Calculated properties

* rhombohedral Cd$_4$SSe$_2$Te [R3m]: DFT (r2SCAN) a-axis lattice constant 4.364 angstrom, cell parameter along the c axis 42.83 angstrom, mass density 5.410 g cm⁻³, average nearest-neighbor distance 2.638 angstrom, minimum first-shell distance around Cd 2.537 angstrom, d$_{max}$ from Cd to its first coordination shell 2.827 angstrom
* Sr2Mn3As2O2 [I-4m2]: DFT (r2SCAN) minimum optical phonon frequency ω$_{min}$ at the Γ point (imaginary modes negative) 82.89 cm⁻¹
* orthorhombic ordered PbSe$_{1.5}$S$_{0.5}$ [Fmm2]: vdW-DF-C09 heat of formation -0.41 eV/atom
* trigonal TiNb$_2$RuN$_4$ [P$\bar{3}$m1]: DFT (r2SCAN) mass density 7.838 g cm⁻³, average nearest-neighbor distance 2.172 angstrom, a-axis lattice constant 2.952 angstrom, cell parameter along the c axis 10.97 angstrom, ⟨d$_{NN}$⟩ (Nb site, 6-fold coordination) 2.202 angstrom
* α-arsenic tritelluride, -4.5% uniaxial strain along [001]: DFT (LDA) minimum optical phonon frequency ω$_{min}$ at the Γ point (imaginary modes negative) 49.53 cm⁻¹
* ilmenite-type zinc metagermanate, -1.2% biaxial strain in the (0001) plane: DFT (r2SCAN) a-axis lattice constant 4.907 angstrom, cell parameter along the c axis 13.98 angstrom, mass density 6.360 g cm⁻³, average nearest-neighbor distance 1.884 angstrom, minimum first-shell distance around Zn 1.984 angstrom, d$_{max}$ from Zn to its first coordination shell 1.984 angstrom; vs measured: ZnGeO3 (ilmenite type, high-pressure phase, R-3): a = 4.957, c = 13.86 Å
* orthorhombic WAlO$_4$ [Cmmm]: hybrid DFT (HSE06) average volume per atom 9.8 Å^3/atom; vs measured: WAlO4 (C2/m): volume 9.78 Å³/atom (diffraction)
* Sc4SnN2Se [P-6m2], on the lattice of Sc4SnC2Se: DFT (PBEsol) (remark: doubtful) c-axis electron-phonon resistivity at room temperature 432.8 micro-ohm cm
* Ta2Se3 [P21/m], -2.4% biaxial strain in the (100) plane: hybrid DFT (HSE06) density of states within about 0.2 eV of the Fermi energy 0.263 states/eV per atom, E(ε) − E(0) 13.58 meV per atom, half-trace of the in-plane stress tensor (compression negative) -4.956 GPa
* Ag3As [Pm-3m]: PET-OMAD-S (machine-learned potential) average volume per atom 29.5 Å^3/atom
* plattnerite (lead dioxide), +2.4% biaxial strain in the (100) plane: hybrid DFT (HSE06) (remark: doubtful: the gap is so narrow that the bands may be crossed or inverted) calculated VBM–CBM gap 0.12 eV; vs measured: unstrained PbO2 (β, P42/mnm): optical gap 1.7 eV
* orthorhombic Mo$_2$PtAu [Cmmm]: OFR2 average volume per atom 15.4 Å^3/atom
* tetragonal TaNbN [P4/nmm]: DFT (LDA) heat of formation -0.98 eV/atom
* tetragonal YCuNiGe$_2$ [I$\bar{4}$m2]: PET-OMat-S (machine-learned potential) (remark: without LO-TO splitting) highest-frequency Γ mode without LO–TO splitting 243 cm⁻¹
* fluorite CdF2 [Fm-3m], -1.5% uniaxial strain along [111]: PBEsol+D3 E(ε) − E(0) 0.757 meV per atom, uniaxial tensile stress (negative in compression) -1.241 GPa
* MgZn3Te3Se [Amm2]: optB88-vdW average volume per atom 29.0 Å^3/atom